At the r2SCAN meta-GGA level, orthorhombic AlSiAs3 [Pnma] shows a pressure coefficient of the band gap dE_g/dP of -24.5 meV/GPa, a calculated band-gap deformation potential dE_g/d ln V of 1.79 eV, a calculated volume deformation potential of the minimum direct band gap of -3.39 eV and a K of 73.2 GPa.

At the r2SCAN+rVV10 level, orthorhombic stannous oxide [Pca2_1] shows a pressure coefficient of the band gap dE_g/dP of -81.4 meV/GPa, a calculated band-gap deformation potential dE_g/d ln V of 1.60 eV, a calculated volume deformation potential of the minimum direct band gap of -1.35 eV and a K of 19.6 GPa. Experiment gives SnO (P4/nmm) a bulk modulus of 35 GPa.

At the r2SCAN meta-GGA level, hexagonal Li8GeO6 [P6_3cm] shows a pressure coefficient of the band gap dE_g/dP of 43.0 meV/GPa, a calculated band-gap deformation potential dE_g/d ln V of -3.50 eV, a calculated volume deformation potential of the minimum direct band gap of -3.50 eV and a K of 81.4 GPa.

According to r2SCAN+U, CaMn(SO4)2 [C2/m] has a pressure coefficient of the band gap dE_g/dP of -30.6 meV/GPa, a calculated band-gap deformation potential dE_g/d ln V of 1.66 eV, a calculated volume deformation potential of the minimum direct band gap of 1.70 eV, a volume scaling exponent of the magnetic moment of 0.02 and a K of 54.2 GPa.

At the r2SCAN meta-GGA level, Ba2NbVS6 [C2/m] shows a pressure coefficient of the band gap dE_g/dP of -46.0 meV/GPa, a calculated band-gap deformation potential dE_g/d ln V of 2.65 eV, a calculated volume deformation potential of the minimum direct band gap of 2.23 eV, a volume scaling exponent of the magnetic moment of 0.76 and a K of 57.7 GPa.

At the r2SCAN meta-GGA level, double perovskite barium magnesium tungstate [Fm-3m] shows a pressure coefficient of the band gap dE_g/dP of 8.7 meV/GPa, a calculated band-gap deformation potential dE_g/d ln V of -1.18 eV, a calculated volume deformation potential of the minimum direct band gap of -1.22 eV and a K of 135 GPa. In experiments on Ba2MgWO6 (Fm-3m), the bulk modulus is 137 GPa (powder, high-pressure equation of state).

According to r2SCAN meta-GGA, tetragonal silver orthosilicate [P4_2/n] has a pressure coefficient of the band gap dE_g/dP of -12.8 meV/GPa, a calculated band-gap deformation potential dE_g/d ln V of 0.84 eV and a K of 66.0 GPa.

According to r2SCAN meta-GGA, filled skutterudite ThOs4As12 has a pressure coefficient of the band gap dE_g/dP of 14.7 meV/GPa, a calculated band-gap deformation potential dE_g/d ln V of -2.18 eV, a calculated volume deformation potential of the minimum direct band gap of -3.00 eV and a K of 149 GPa.